Computed values

2H-WS<sub>2</sub> (P6<sub>3</sub>/mmc, #194), isolated sheet, 5L | DFT-LDA | IP 5.41 eV [measured: WS2 (R3m): ionisation energy 5.74 eV (film, 1 layer)]
HgTe (F-43m, #216), Se<sub>Te</sub> center, on 1 of 16 sublattice sites | GGA-PBEsol | lattice constant a 6.494 angstrom | average of the 4 shortest interatomic distances from the doping site 2.694 angstrom | ΔV<sub>atom</sub>/V<sub>atom</sub> -1.105 %
ordered Zr<sub>0.5</sub>Ti<sub>0.5</sub>SeTe (P2/m, #10), neutral V<sub>Zr</sub> center, -0.8% biaxial strain in the (001) plane of the ordered structure, 24-atom supercell | PBE+D3(BJ) | density of states within about 0.4 eV of the Fermi energy 0.374 states/eV per atom
Ag<sub>3</sub>Pt (Pm-3m, #221) | rev-vdW-DF2 | ΔE<sub>f</sub> 0.02 eV atom⁻¹